We ran DFT (r2SCAN) on La₂Pd₂SnAs in No. 187 (P = 2 GPa) (remark: without LO-TO splitting) and found that its highest phonon wavenumber at q = 0 (without LO–TO splitting) is 220 cm-1.

When Sn₅Si₂C in No. 156 is calculated with DFT (r2SCAN) (remark: without LO-TO splitting), the highest phonon wavenumber at q = 0 (without LO–TO splitting) is 688 cm-1.

We ran DFT (r2SCAN) on NbCo₄Al in No. 216 (remark: without LO-TO splitting) and found that its highest phonon wavenumber at q = 0 (without LO–TO splitting) is 399 cm-1.

We ran HSE06+D3(BJ) on ZrTiTe4 in P2/m (remark: without LO-TO splitting) and found that its highest phonon wavenumber at q = 0 (without LO–TO splitting) is 281 cm-1.

When Ruddlesden–Popper Sr3Ti2O7 in I4/mmm (+1.5% shear strain between [100] and [001]) is calculated with DFT (PBEsol) (remark: without LO-TO splitting), the highest phonon wavenumber at q = 0 (without LO–TO splitting) is 683 cm-1.

When BiSbAs₂ in No. 160 is calculated with optPBE-vdW (remark: without LO-TO splitting), the highest phonon wavenumber at q = 0 (without LO–TO splitting) is 206 cm-1.

When Cr8N in Fm-3m is calculated with DFT (PBEsol) (remark: without LO-TO splitting), the highest phonon wavenumber at q = 0 (without LO–TO splitting) is 694 cm-1.

We ran SevenNet-0 (machine-learned potential) on Sc₄P₃Se in No. 139 (remark: without LO-TO splitting) and found that its highest phonon wavenumber at q = 0 (without LO–TO splitting) is 293 cm-1.

When Sc₂AgGa₃ in No. 25 (P = 16 GPa) is calculated with DFT (PBEsol) (remark: without LO-TO splitting), the highest phonon wavenumber at q = 0 (without LO–TO splitting) is 307 cm-1.

We ran hybrid DFT (HSE06) on Ba2TaO4 in I4/mmm (at 4 GPa) (remark: without LO-TO splitting) and found that its highest phonon wavenumber at q = 0 (without LO–TO splitting) is 577 cm-1.

We ran r2SCAN+D3(BJ) on MoSSe in P3m1 (remark: without LO-TO splitting) and found that its highest phonon wavenumber at q = 0 (without LO–TO splitting) is 463 cm-1. Experiment gives MoSSe (P3m1) a highest zone-centre phonon of 442 cm⁻¹ (film, 1 layer, 10 K, Raman).

When ZrTa2Nb2 in C2/m is calculated with DFT (r2SCAN) (remark: without LO-TO splitting), the highest phonon wavenumber at q = 0 (without LO–TO splitting) is 153 cm-1.

When TaVSn₂ in No. 107 is calculated with HISS (remark: without LO-TO splitting), the highest phonon wavenumber at q = 0 (without LO–TO splitting) is 240 cm-1.

We ran DFT (r2SCAN) on BiGaF₆ in No. 148 (ε_biax = +1% in the (112̄0) plane) (remark: without LO-TO splitting) and found that its highest phonon wavenumber at q = 0 (without LO–TO splitting) is 582 cm-1.

When CuBiW₂O₈ in No. 1 (ε_biax = +0.5% in the (001) plane) is calculated with DFT (r2SCAN) (remark: without LO-TO splitting), the highest phonon wavenumber at q = 0 (without LO–TO splitting) is 890 cm-1.

We ran SevenNet-0+D3(BJ) (machine-learned potential) on Hf2TiS4Se2 in Cm (remark: without LO-TO splitting) and found that its highest phonon wavenumber at q = 0 (without LO–TO splitting) is 322 cm-1.

When Ga₄AlP₂As₃ in No. 160 (ε_biax = +1.5% in the (0001) plane) is calculated with DFT (PBEsol) (remark: without LO-TO splitting), the highest phonon wavenumber at q = 0 (without LO–TO splitting) is 399 cm-1.

When Nb₂Ru in No. 164 (P = 2 GPa) is calculated with HISS (remark: without LO-TO splitting), the highest phonon wavenumber at q = 0 (without LO–TO splitting) is 268 cm-1.

We ran r2SCAN+D3(BJ) on ordered BaGa₀.₅Al₀.₅ in No. 160 (remark: without LO-TO splitting) and found that its highest phonon wavenumber at q = 0 (without LO–TO splitting) is 296 cm-1.

When In₂ZrF₆ in No. 12 is calculated with PET-MAD-S 1.6 (machine-learned potential) (remark: without LO-TO splitting), the highest phonon wavenumber at q = 0 (without LO–TO splitting) is 590 cm-1.

We ran DFT (PBEsol) on MoRh₂ in No. 63 (remark: without LO-TO splitting) and found that its highest phonon wavenumber at q = 0 (without LO–TO splitting) is 248 cm-1.

When Ta₄NiCo in No. 97 is calculated with DFT (r2SCAN) (remark: without LO-TO splitting), the highest phonon wavenumber at q = 0 (without LO–TO splitting) is 336 cm-1.

We ran MACE-MPA-0 (machine-learned potential) on RbGdIn2I6 in R3 (remark: without LO-TO splitting) and found that its highest phonon wavenumber at q = 0 (without LO–TO splitting) is 116 cm-1.

We ran DFT (r2SCAN) on wurtzite HgS in P63mc (remark: without LO-TO splitting) and found that its highest phonon wavenumber at q = 0 (without LO–TO splitting) is 282 cm-1. As measured, HgS (P3121) has a highest zone-centre phonon of 342 cm⁻¹ (Raman and infrared spectroscopy).

We ran PET-OMat-S+D3(BJ) (machine-learned potential) on Lu₂O₂S (lutetium oxysulfide) in No. 194 (remark: without LO-TO splitting) and found that its highest phonon wavenumber at q = 0 (without LO–TO splitting) is 542 cm-1.

When CdHg5S2Se4 in P1 (+1% biaxial strain in the (001) plane, other dimensions held) is calculated with PET-MAD-S 1.6 (machine-learned potential) (remark: without LO-TO splitting), the highest phonon wavenumber at q = 0 (without LO–TO splitting) is 247 cm-1.

When Hg₃ZnS₂Te₂ in No. 25 (ε_biax = -1.2% in the (001) plane) is calculated with DFT (r2SCAN) (remark: without LO-TO splitting), the highest phonon wavenumber at q = 0 (without LO–TO splitting) is 258 cm-1.

We ran DFT (r2SCAN) on RbMgAuSe2 in P2/c (remark: without LO-TO splitting) and found that its highest phonon wavenumber at q = 0 (without LO–TO splitting) is 332 cm-1.

We ran SG4 on Zn₂Hg₂SeTe₃ in No. 156 (remark: without LO-TO splitting) and found that its highest phonon wavenumber at q = 0 (without LO–TO splitting) is 188 cm-1.

We ran MEAM (force field) on MoPt2-type VPt2 in Immm (-0.75% biaxial strain in the (010) plane) (remark: without LO-TO splitting) and found that its highest phonon wavenumber at q = 0 (without LO–TO splitting) is 254 cm-1.

We ran DFT (r2SCAN) on cubic barium zirconate in No. 221 (+2% strain along [001], no Poisson relaxation) (remark: without LO-TO splitting) and found that its highest phonon wavenumber at q = 0 (without LO–TO splitting) is 485 cm-1. As measured, unstrained BaZrO3 (cubic perovskite, Pm-3m) has a highest zone-centre phonon of 516 cm⁻¹ (single crystal, infrared reflectivity with Kramers-Kronig analysis).

When BeHg₂Zn₂Se₅ in No. 119 ([100] axis strained uniaxially by +1.2%) is calculated with DFT (r2SCAN) (remark: without LO-TO splitting), the highest phonon wavenumber at q = 0 (without LO–TO splitting) is 467 cm-1.